| Formula | Symmetry | System | observed | Theory | Result |
|---|---|---|---|---|---|
| trigonal Bi2In4Se9 | P-3c1 | - | - | AMSET without the carriers' screening of phonons (r²SCAN's bands fitted to HSE06's, with spin-orbit coupling) | share of polar phonons in the pure crystal's scattering of electrons at 300 K 99 %; ratio of the best axis's peak power factor with electrons at 300 K by AMSET to the worst axis's at that doping 2.0; peak power factor with electrons at 300 K by AMSET along the best axis 3.6 μW/(cm K²); conductivity with 10¹⁹ electrons per cm³ at 300 K by AMSET 217 S/cm; mobility with 10¹⁹ electrons per cm³ at 300 K by AMSET 135 cm²/(V s) |
| monoclinic K2Zn3SnP4 | Cm | - | - | r²SCAN+rVV10 | density 3.80 g/cm³; energy above competing phases 7 meV/atom; cohesive energy 2.90 eV/atom |
| triclinic Mn3Fe3(PO4)4 | P-1 | - | - | r²SCAN | bulk modulus 88 GPa |
| monoclinic Ag7Al3 | C2/m | - | - | r²SCAN | energy of formation 0.0 eV/atom |
| TiNb4In | C2/m | - | - | r²SCAN | volume 18 Å³/atom |
| alpha-ScO(OH) | Pnma | - | - | r²SCAN | net moment 0.0 μB/atom |
| hexagonal CsNdO2 | P63/mmc | - | volume = 20.03 Å³/atom (diffraction) | r²SCAN | volume 20 Å³/atom |
| CaCu5-type LaNi5 | P6/mmm | - | - | r²SCAN | mean linear thermal expansion at 300 K in the full quasi-harmonic approximation by r2SCAN 11.7 10⁻⁶/K; share of the positive part of the expansion at 300 K that modes with a negative Grüneisen parameter cancel, by r2SCAN 0.00 % |
| trigonal Y2MgS3 | P-3m1 | - | - | r²SCAN | volume 20 Å³/atom |
| Y2MoO6 | C2/c | - | - | HSE | net moment 0.0 μB/atom |
| rhombohedral Ta5W2 | R-3m | - | - | Ziman's formula (on r²SCAN's electron-phonon coupling, with PBEsol's spin-orbit correction) | rise of the phonon-limited resistivity with temperature at 300 K in r2SCAN, with any correction for spin-orbit coupling 0.356 % per K |
| Ca5Si2Sb | I4/mcm | - | - | r²SCAN | volume 28 Å³/atom |
| orthorhombic SiTe | Cmc21 | carriers: electrons, per-atom: 0.02 | - | r²SCAN | superconducting temperature with 0.02 electrons per atom in r2SCAN 0.5 K; superconducting temperature by anisotropic theory with 0.02 electrons per atom in r2SCAN 0.7 K; electron-phonon coupling λ with 0.02 electrons per atom in r2SCAN 0.42; logarithmic mean energy of the phonons that couple with 0.02 electrons per atom in r2SCAN 8.6 meV |
| orthorhombic BaZnGeSe4 | Ama2 | - | - | DD-RSH-CAM with spin-orbit coupling | calculated excess of the least direct gap over the band gap by DD-RSH-CAM 0.23 eV |
| orthorhombic CaGa2Te4 | Cccm | - | - | r²SCAN+rVV10 | net moment 0.0 μB/atom |
| (10-14) rhombohedral Li2SrAg2Sb2 surface | R-3m | - | - | r²SCAN | work function 3.2 eV |
| Hf3W2MoB4 | Amm2 | - | - | r²SCAN | net moment 0.0 μB/atom |
| trigonal TlSn2Se3 | P-3m1 | - | - | r²SCAN+rVV10 | spin polarisation of the current, negative for the minority spin 0.00 %; root-mean-square Fermi velocity 5.01 10⁵ m/s; lowest plasma frequency of any direction 3.52 eV; resistivity times mean free path 19.7 10⁻¹⁶ Ω m²; resistivity times mean free path, along the best axis 18.2 10⁻¹⁶ Ω m²; resistivity times mean free path, along the worst axis 20.6 10⁻¹⁶ Ω m² |
| tetragonal TlSe | I4/mcm | - | - | r²SCAN+rVV10 | net moment 0.0 μB/atom |
| tetragonal MgZnTe2 | I-42d | - | - | r²SCAN+rVV10 | density 4.66 g/cm³; energy above competing phases 16 meV/atom; cohesive energy 2.89 eV/atom |
| monoclinic CuTaO3 | C2/m | - | - | HSE | lattice thermal conductivity along a at 300 K by the Boltzmann equation in HSE06 4.58 W/(m K); lattice thermal conductivity along b at 300 K by the Boltzmann equation in HSE06 3.60 W/(m K); lattice thermal conductivity along c at 300 K by the Boltzmann equation in HSE06 4.74 W/(m K); free path beyond which half of the heat is carried at 300 K by the Boltzmann equation in HSE06 68.0 nm; mean lattice thermal conductivity with one isotope of each element at 300 K by the Boltzmann equation in HSE06 4.37 W/(m K); share of the heat-carrying phonons' scattering that is by four-phonon collisions at 300 K by the Boltzmann equation in HSE06 11.0 % |
| cubic AlSb | F-43m | - | - | perturbation theory (r²SCAN) | electronic permittivity, as AMSET was given it 10.2 |
| Ag2ZnSiTeSe3 | Cm | - | - | ensemble Monte Carlo (on r²SCAN's valleys corrected by HSE06) | mean velocity of electrons over their first 50 nm at 100 kV/cm 3.41 10⁷ cm/s; drift velocity of electrons at 100 kV/cm 0.82 10⁷ cm/s |
| α-Al2O3 | R-3c | - | band gap = 8.8 eV (α (sapphire)) | G0W0 with the Bethe-Salpeter equation (from r²SCAN) | calculated optical gap by G0W0 and the Bethe-Salpeter equation 9.22 eV; energy of the lowest direct exciton by G0W0 and the Bethe-Salpeter equation 9.22 eV; binding energy of the lowest singlet exciton on G0W0's levels 0.483 eV |
| orthorhombic RbSeO2F | Pnma | - | - | PBE0 | calculated least direct gap 5.99 eV; density 3.49 g/cm³; energy above competing phases 11 meV/atom |
| tetragonal Cu4Zn3Ga2 | P4/mmm | - | - | r²SCAN | phonon-limited resistivity at 300 K along the best direction in r2SCAN 6.65 μΩ cm; ratio of the highest to the lowest resistivity by direction in r2SCAN 1.64; phonon-limited resistivity at 77 K by Ziman's formula in r2SCAN 1.43 μΩ cm; rise of the phonon-limited resistivity with temperature at 300 K in r2SCAN 0.352 % per K; Drude lifetime of the electrons at 300 K in r2SCAN 11.2 fs; plasma energy in r2SCAN 7.56 eV |
| (011) orthorhombic BaPd2Sn surface | Pnma | - | - | r²SCAN | work function 1.9 eV |
| Rh4GeAs3 | Pm | (101) surface | - | r²SCAN | surface energy 1.2 J/m2 |
| dolomite-type BaTi(BO3)2 | R-3 | - | - | harmonic phonons in HSE06 (as a correction to r²SCAN's) | mean phonon frequency by HSE06 512 cm⁻¹; zero-point energy by HSE06 95.3 meV per atom; lowest phonon among the waves that double the cell (negative if imaginary) by HSE06 49 cm⁻¹; highest phonon by HSE06 1427 cm⁻¹ |
| Ti4C3S | P63/mmc | - | - | r²SCAN+rVV10 | density 4.80 g/cm³; energy above competing phases 11 meV/atom; cohesive energy 6.96 eV/atom; states at Fermi level 0.19 per eV per atom |
| orthorhombic BaCdF4 | Cmc21 | - | - | r²SCAN+rVV10 | bulk modulus 49 GPa |
| hexagonal BaCuBi | P63/mmc | - | - | r²SCAN+rVV10 | energy of formation -0.7 eV/atom |